compound	space group	theory	computed lowest direct bandgap [eV]	experiment
Zr3P6O17F8	P21/m	HSE06 hybrid DFT	6.06	-
Li4Pb3Ni3Nb2O16	Cm	r2SCAN+U	1.28	-
AgMnSbO4F2	P-1	r2SCAN+U+rVV10	1.02	-
Hf2TiO5	Pca21	r2SCAN+U	0.81	-
InRhTiO5	P1	r2SCAN meta-GGA	1.53	-
LiMn2O4	Imma	r2SCAN+U	1.06	LiMn2O4 (Fd-3m): band gap 1.2 eV
AgZnAlO3	P21/m	r2SCAN meta-GGA	1.65	-
NaBaTaVO6	P4/nmm	HSE06 hybrid DFT	1.90	-